We ran r2SCAN+D3(BJ) on monoclinic Tl$_3$Al$_2$GaSe$_4$Te$_2$ (Cm) and found that its volume is 29.9 Å³/atom.
We ran DFT (r2SCAN) on tetragonal AgIn$_2$AsTe$_2$ (I$\bar{4}$m2) and found that its volume is 32.1 Å³/atom.
We ran PET-MAD-S 1.6 (machine-learned potential) on hexagonal BaCuBi (P$\bar{6}$m2) and found that its volume is 30.8 Å³/atom. Experimentally, BaCuBi (P63/mmc) has a volume of 30.43 Å³/atom (diffraction).
When tetragonal RaNa$_2$SiS$_4$ (I$\bar{4}$2m) is calculated with DFT (r2SCAN), the volume is 25.3 Å³/atom.
When Na2MnH6 (Fm-3m) is calculated with SevenNet-0 (machine-learned potential), the volume is 10.4 Å³/atom.
When tetragonal BaCuTe$_2$ (P4/nmm) is calculated with DFT (PBEsol), the volume is 29.4 Å³/atom.
When trigonal Na$_2$CdSTe (P3m1) is calculated with hybrid DFT (HSE06), the volume is 26.6 Å³/atom.
We ran PET-OMat-S (machine-learned potential) on tetragonal Zr$_2$Co$_2$Cu (P4/mbm) and found that its volume is 15.5 Å³/atom.
We ran hybrid DFT (HSE06) on tetragonal CsRbNa$_2$Se$_2$ (P4mm) and found that its volume is 32.7 Å³/atom.
We ran SevenNet-0 (machine-learned potential) on monoclinic Na$_7$Ag$_5$Sb$_4$O$_{16}$ (P2) and found that its volume is 13.8 Å³/atom.
When monoclinic ordered Si$_{0.5}$Ge$_{0.25}$Sn$_{0.25}$ (P2/m) is calculated with MS-B86bl, the volume is 24.4 Å³/atom.
When tetragonal BaRuO$_4$ (I4$_1$/a) is calculated with DFT (r2SCAN) (remark: not the ground state), the volume is 16.7 Å³/atom.
When CaZnPtGe2 (I-4m2) is calculated with r2SCAN+SOC, the volume is 18.5 Å³/atom.
We ran r2SCAN+rVV10 on orthorhombic GaO (Immm) and found that its volume is 13.2 Å³/atom.
When tetragonal BaInP (P4/nmm) is calculated with DFT (PBEsol), the volume is 31.7 Å³/atom.
We ran DFT (PBEsol) on B2 PdAl and found that its volume is 14.1 Å³/atom.